Calculated properties

In the lab, Ca2Fe2O5 (Pnma) shows a = 5.39, b = 14.68, c = 5.64 Å (diffraction, on the paper's own axes). Within PBE+D3, Ca2Fe2O5 (Pnma) is found to have a unit cell dimension a of 5.440 Å, a b of 14.713 Å and a unit cell dimension c of 5.542 Å.
Measurements on K2WO4 (C2/m) find a = 12.39, b = 6.105, c = 7.56 Å (crystal structure determination, on the paper's own axes). K2WO4 (C2/m) was studied in revPBE+D3, where its unit cell dimension a equals 12.479 Å, its b equals 6.166 Å, its unit cell dimension c equals 7.606 Å and its ∠(a, c) equals 115.61 degrees.
Experiment gives TlI (Pm-3m) a = 4.198 Å (CsCl type). CsCl-type TlI was studied in HSE06+D3, where its unit cell dimension a equals 4.139 Å.
Experimentally, SnSe (Pnma) has a = 11.516, b = 4.151, c = 4.446 Å (295 K, powder XRD, on the paper's own axes). orthorhombic SnSe (Pnma, orthorhombic) was studied in r2SCAN+rVV10, where its unit cell dimension a equals 11.528 Å, its b equals 4.121 Å and its unit cell dimension c equals 4.576 Å.
WB4 (P63/mmc, hexagonal) was studied in HSEsol, where its unit cell dimension a equals 2.929 Å and its unit cell dimension c equals 10.896 Å.
In the lab, ZrW2O8 (P213) shows a = 9.155 Å (302 K, diffraction). ZrW2O8 (P213) was studied in DFT-PBE, where its unit cell dimension a equals 9.287 Å.
When Pd (Fm-3m) is measured, a = 3.891 Å (fcc). Pd (Fm-3m, cubic) was studied in revPBE, where its unit cell dimension a equals 3.971 Å.
Experiment gives WCl4 (C2/m) a = 11.782, b = 6.475, c = 8.062 Å (single crystal, single-crystal X-ray diffraction, on the paper's own axes). Within LAK, WCl4 (C2/m) is found to have a unit cell dimension a of 11.873 Å, a b of 6.611 Å, a unit cell dimension c of 8.159 Å and a ∠(a, c) of 131.43 degrees.
Measurements on AuHf2 (I4/mmm) find a = 3.231, c = 11.606 Å (C11b). Within r2SCAN+D3, AuHf2 (I4/mmm, tetragonal) is found to have a unit cell dimension a of 3.213 Å and a unit cell dimension c of 11.635 Å.
Experimentally, Bi12GeO20 (I23) has a = 10.146 Å (body-centred cubic). Within LAK, sillenite-type Bi12GeO20 is found to have a unit cell dimension a of 10.367 Å.
Experimentally, Al2ZnO4 (Fd-3m) has a = 8.086 Å (spinel, X-ray diffraction). Within r2SCAN0, Al2ZnO4 spinel (Fd-3m, cubic) is found to have a unit cell dimension a of 8.029 Å.
Experiment gives PrH2 (Fm-3m) a = 5.515 Å. fluorite-type PrH2 was studied in AM05, where its unit cell dimension a equals 5.505 Å.
Experiment gives Ga3Nb5 (I4/mcm) a = 10.32, c = 5.06 Å (W5Si3 type). Within vdW-DF-cx, Ga3Nb5 (I4/mcm, tetragonal) is found to have a unit cell dimension a of 10.262 Å and a unit cell dimension c of 5.028 Å.
Measurements on Sb2Te3 (R-3m) find a = 4.264, c = 30.424 Å. rhombohedral Sb2Te3 was studied in HSEsol, where its unit cell dimension a equals 4.244 Å and its unit cell dimension c equals 30.526 Å.
In experiments on ZnSeO3 (Pbca), a = 6.225, b = 11.976, c = 7.188 Å (diffraction, on the paper's own axes). Within rev-vdW-DF2, ZnSeO3 (Pbca, orthorhombic) is found to have a unit cell dimension a of 6.249 Å, a b of 12.068 Å and a unit cell dimension c of 7.180 Å.
When Sn3HgCs2Se8 (P212121) is measured, a = 7.92, b = 12.666, c = 18.538 Å (293 K, diffraction, on the paper's own axes). Sn3HgCs2Se8 (P212121, orthorhombic) was studied in BEEF-vdW, where its unit cell dimension a equals 8.228 Å, its b equals 13.614 Å and its unit cell dimension c equals 19.124 Å.